First-principles data

1. Sn3HfO8 (space group P2), in the HfTi3O8 lattice: HSEsol calculated energy band gap 4.71 eV
2. Mo3NbS7Se (space group Pm): GFN1-xTB (tight binding) (remark: doubtful: it relaxed to a cell whose proportions differ from the given one's by over 8%) calculated energy band gap 0.00 eV
3. tungsten disulfide, atomically thin sheet, in-plane uniaxial ε = +1.6%, ⊥ shortest lattice translation: GLLB-SC calculated energy band gap 2.30 eV
4. NiCoFe3 (space group Fmm2), (100)-plane biaxial strain: -1.2%: PBEsol calculated energy band gap 0.00 eV
5. galena (lead sulfide): GW (G0W0 from LDA) calculated energy band gap 0.61 eV; vs experimental value: band gap = 0.42 eV (NaCl type)
6. AlIn3N4 (space group C2/m): WC calculated energy band gap 0.36 eV
7. GaIn2AsSb2 (space group P3m1), 1.5 GPa: HSE06 calculated energy band gap 0.00 eV
8. Sc3GaAlN5 (space group I4mm): PBE0 calculated energy band gap 2.14 eV
9. MoWSe3Te (space group P3m1), -4.5% [1-100] uniaxial strain: HSE06@PBE calculated energy band gap 1.01 eV
10. SrAlSiH (space group P3m1), on the lattice of SrAlGeH: PBEsol calculated energy band gap 0.43 eV; vs experimental value: unstrained SrAlSiH (P3m1): optical gap = 0.63 eV (at an unstated temperature, by optical absorption)
11. AlGa2InO6 (space group R3): PBEsol calculated energy band gap 2.62 eV
12. NiFe2Si (space group F-43m), 20 GPa: PBEsol calculated energy band gap 0.00 eV
13. CuPt-ordered GaAlAs2 (space group R3m): PBE0@PBE calculated energy band gap 2.21 eV
14. barium ditelluride (space group I4/mcm), +2% (001) biaxial strain, out-of-plane dimension fixed: PBE0 calculated energy band gap 1.69 eV
15. theta-Al2Cu (space group I4/mcm): r2SCAN calculated energy band gap 0.00 eV; vs experimental value: band gap = 0 eV (Al2Cu type, a metal, no gap)
16. 10H-silicon carbide (space group P3m1), 15 GPa: GLLB-SC calculated energy band gap 3.36 eV; vs experimental value: SiC (4H, P63mc) at ambient pressure: band gap = 3.2 eV (indirect)